DFT results

## americium(III) oxybromide (AmOBr), two-dimensional (2D) nanosheet, +0.75% in-plane biaxial strain
PBEsol+U results
maximum atom-resolved spin moment: 5.362 μB
energy relative to the unstrained structure: 1.012 meV/atom
mean in-plane stress (σ_xx + σ_yy)/2 (negative in compression): 0.898 N/m

## Cd₃BaO₄ (Cmmm)
WC results
calculated E_g: 0.00 eV

## TaTi₂Cr₄Mo (Pmmm)
DFT-r2SCAN results
electronic DOS in a window of about ±0.2 eV centered on the Fermi energy: 1.079 states/eV per atom

## Gd3ZrO (P-4m2)
DFT-HSE06 results
magnetic moment: 0.00 μ_B/atom

## Ba₂Ag₄CuGe₃ (P4̄m2), under biaxial strain of +1.5% in the (001) plane
DFT-PBEsol results
remark: doubtful
electronic DOS in a window of about ±0.2 eV centered on the Fermi energy: 0.407 states/eV per atom

## Sb₃N₅ (C2/c)
SCAN results
calculated E_g: 0.29 eV

## CrCo₂Ge (P4/mmm), pressure: 4 GPa
DFT-PBEsol results
cell volume per atom: 11.2 Å³/atom

## VReFe₄ (F4̄3m)
DFT-PBEsol results
elastic stiffness constant C44: 150.4 GPa
maximum atom-resolved spin moment: 1.005 μB
Poisson's ratio (Voigt–Reuss–Hill average): 0.288
polycrystalline longitudinal elastic wave velocity v_l: 6.448 km/s
transverse elastic wave velocity in the polycrystal: 3.519 km/s
elastic Debye temperature θ_D: 520.5 K

## W₂MoCo₃ (Pmm2), under biaxial strain of +1.2% in the (010) plane
DFT-r2SCAN results
electronic DOS in a window of about ±0.2 eV centered on the Fermi energy: 1.111 states/eV per atom
energy relative to the unstrained structure: 2.678 meV/atom
mean biaxial stress (tension positive): 2.791 GPa

## Li₄SnSiS₆ (Cm)
PET-OMat-S (machine-learned potential) results
formation energy from the elements: -0.98 eV atom⁻¹

## Y₂CuGe₆ (Amm2)
DFT (LDA) results
calculated E_g: 0.00 eV

## Sn₂TeSe₆ (P3̄1m), lattice parameters set to Sn₂TeS₆ values
r2SCAN+D3(BJ) results
incompressibility: 61 GPa

## Sc₆N (P3̄1m)
DFT-HSE06 results
electronic DOS in a window of about ±0.2 eV centered on the Fermi energy: 1.041 states/eV per atom

## SrCaNI (P6̄m2), P3m1 atomic arrangement with 0% mixed pairs
PET-OMat-S (machine-learned potential) results
cell volume per atom: 25.3 Å³/atom

## YCrRh₆ (P4/mmm)
PET-OMat-S (machine-learned potential) results
elastic stiffness constant C44: 104.2 GPa
Poisson's ratio (Voigt–Reuss–Hill average): 0.275
polycrystalline longitudinal elastic wave velocity v_l: 5.378 km/s
transverse elastic wave velocity in the polycrystal: 2.995 km/s
elastic Debye temperature θ_D: 402.6 K

## BaCaRh4In2 (P2/m), +3.6% biaxial strain in the (001) plane
SG4 results
electronic DOS in a window of about ±0.2 eV centered on the Fermi energy: 0.782 states/eV per atom

## Na2ScTiO4 (P2/m), +1.6% biaxial strain in the (001) plane
DFT-r2SCAN results
cell length a: 5.462 Å
unit-cell edge length b: 3.138 Å
unit-cell edge length c: 5.649 Å
ρ_calc: 3.676 g/cm3
mean NN distance: 2.182 Å
distance from titanium to the closest atom in its first coordination shell: 2.098 Å

## Cd₆Hg₂Se₅Te₃ (P3m1)
DFT-r2SCAN results
formation energy from the elements: -0.55 eV atom⁻¹

## Na₂PbMnP₂O₈ (P3̄m1)
revTPSS results
calculated E_g: 2.70 eV

## La₂SnBr₂ (R3̄m)
optPBE-vdW results
remark: without LO-TO splitting
highest phonon wavenumber at q = 0 (without LO–TO splitting): 151 1/cm

## MoFeIrSi (R3m)
DFT-PBEsol results
ρ_calc: 11.92 g/cm3
mean NN distance: 2.549 Å
cell length a: 4.186 Å
unit-cell edge length c: 10.25 Å
average Si-site bond length (8 nearest neighbors): 2.563 Å

## Y₂NiO₄ (I4/mmm), lattice parameters set to La₂NiO₄ values
DFT-HSE06 results
mean NN distance: 2.097 Å
average Y-site bond length (9 nearest neighbors): 2.641 Å

## MnCdAl₂ (I4/mmm)
DFT-PBEsol results
electronic DOS in a window of about ±0.4 eV centered on the Fermi energy: 0.351 states/eV per atom
maximum atom-resolved spin moment: 2.475 μB
MCA energy (positive for easy-axis anisotropy): -0.050 meV/atom
volumetric magnetocrystalline anisotropy K_mc (positive for easy axis, negative for easy plane): -0.523 MJ/m³
orbital moment of the most magnetic element: 0.022 μB

## Mn3S2Se (P63mc)
DFT (LDA) results
electronic DOS in a window of about ±0.4 eV centered on the Fermi energy: 0.680 states/eV per atom
spin polarization ratio near the Fermi energy: -58.53 %
maximum atom-resolved spin moment: 4.294 μB

## Y₄Ag₂ZnGa (R3̄m), [11̄00], [112̄0] shear strain component = +3.38%
DFT (LDA) results
calculated E_g: 0.00 eV

## Sn₂Cd₂S₃Te (P4mm), lattice parameters set to Pb₂Cd₂S₃Te values
SCAN results
electronic DOS in a window of about ±0.2 eV centered on the Fermi energy: 0.053 states/eV per atom

## BaZn₂Al (Cmcm)
DFT-r2SCAN results
electronic DOS in a window of about ±0.2 eV centered on the Fermi energy: 0.469 states/eV per atom

## TbTe (Fm-3m), +2% biaxial strain in the (110) plane, other dimensions held
MACE-MPA-0 (machine-learned potential) results
energy relative to the unstrained structure: 9.368 meV/atom
mean biaxial stress (tension positive): 2.413 GPa

## Mn₂CoGe (F4̄3m), pressure: 16 GPa
mBEEF results
remark: doubtful
magnetic moment: 0.75 μ_B/atom
measured: Mn2CoGe (F-43m) at ambient pressure: saturation moment per atom 0.7475 μB (polycrystal, 5 K, SQUID)

## HfZr₃O₈ (P1), under biaxial strain of +1.5% in the (001) plane
r2SCAN+rVV10 results
orientationally averaged effective hole mass (harmonic average): 1.784 m_e

## K2CdCl4 (C2/m)
DFT-HSE06 results
remark: doubtful: it includes the strain energy of another functional's geometry
formation energy from the elements: -1.69 eV atom⁻¹

## Co₅PtPdNi₃ (Amm2)
PET-OMat-S (machine-learned potential) results
incompressibility: 182 GPa